{"compound": "Mn2O3", "space_group": "Pbcn", "method": "r²SCAN+U", "V/N [Å^3/atom]": 10, "experimental value": "Mn2O3 (Ia-3): volume 10.43 Å³/atom (diffraction)"}
{"compound": "orthorhombic Li8MgGe", "space_group": "Pmm2, #25", "method": "DFT (PBE)", "V/N [Å^3/atom]": 19}
{"compound": "orthorhombic Fe2OCl4", "space_group": "Cmc2_1, #36", "method": "r²SCAN+U+rVV10", "V/N [Å^3/atom]": 22}
{"compound": "hexagonal Sr2ThS3", "space_group": "P6_3/mmc, #194", "method": "r²SCAN+rVV10", "V/N [Å^3/atom]": 26}
{"compound": "tetragonal Rb2PtBr5", "space_group": "P4/mmm, #123", "method": "HSEsol", "V/N [Å^3/atom]": 35}
{"compound": "cubic Rb3(SO4)F", "space_group": "P-43m, #215", "method": "DFT (r2SCAN)", "V/N [Å^3/atom]": 20}
{"compound": "elpasolite Cs2KBiF6", "method": "r²SCAN+rVV10", "V/N [Å^3/atom]": 22, "experimental value": "volume 21.83 Å³/atom (diffraction)"}
{"compound": "CuInSnS4 thiospinel", "space_group": "Imma, #74", "method": "r²SCAN+rVV10", "V/N [Å^3/atom]": 21}
{"compound": "rhombohedral SrCdSe2", "space_group": "R3m, #160", "method": "r²SCAN+rVV10", "V/N [Å^3/atom]": 34}
{"compound": "Bi2ScS4Cl", "space_group": "C2/m", "method": "r²SCAN+D3", "V/N [Å^3/atom]": 23}
{"compound": "monoclinic ScAl3O6", "space_group": "P2, #3", "method": "DFT (r2SCAN)", "V/N [Å^3/atom]": 9}
{"compound": "tetragonal K2BeC4", "space_group": "I-42d, #122", "method": "DFT (r2SCAN)", "V/N [Å^3/atom]": 18}
{"compound": "tetragonal LiPt2B2", "space_group": "I4/mmm, #139", "method": "DFT (r2SCAN)", "V/N [Å^3/atom]": 12}
{"compound": "rhombohedral K4(SO4)Te", "space_group": "R3m, #160", "method": "r²SCAN+rVV10", "V/N [Å^3/atom]": 26}
{"compound": "tetragonal LiMnBi", "space_group": "P4/nmm, #129", "method": "r²SCAN+rVV10", "V/N [Å^3/atom]": 22}
{"compound": "tetragonal NaMnP", "space_group": "P4/nmm, #129", "method": "hybrid DFT (HSE06)", "V/N [Å^3/atom]": 20}
{"compound": "monoclinic Ca2Pd2Ga", "space_group": "C2/c, #15", "method": "r²SCAN+rVV10", "V/N [Å^3/atom]": 21}
{"compound": "trigonal Hg3TiS2F6", "space_group": "P-3m1, #164", "method": "r²SCAN+rVV10", "V/N [Å^3/atom]": 18}
{"compound": "cubic KSrCeBiO6", "space_group": "F-43m, #216", "method": "DFT (r2SCAN)", "V/N [Å^3/atom]": 16}
{"compound": "NaF(BF4)", "space_group": "P-1", "method": "DFT (r2SCAN)", "V/N [Å^3/atom]": 15}
{"compound": "cubic Rb2PbMgF6", "space_group": "Fm-3m, #225", "method": "hybrid DFT (HSE06)", "V/N [Å^3/atom]": 17}
{"compound": "rhombohedral Sr2FeHfO6", "space_group": "R-3, #148", "method": "r²SCAN+U", "V/N [Å^3/atom]": 13}
{"compound": "Rb2Ge4O9", "space_group": "C2/m", "method": "DFT (r2SCAN)", "V/N [Å^3/atom]": 15, "experimental value": "Rb2Ge4O9 (P-3c1): volume 13.85 Å³/atom (diffraction)"}
{"compound": "tetragonal ZrGeO4", "space_group": "I4_1/a, #88", "method": "hybrid DFT (HSE06)", "V/N [Å^3/atom]": 10, "experimental value": "volume 10.41 Å³/atom (diffraction)"}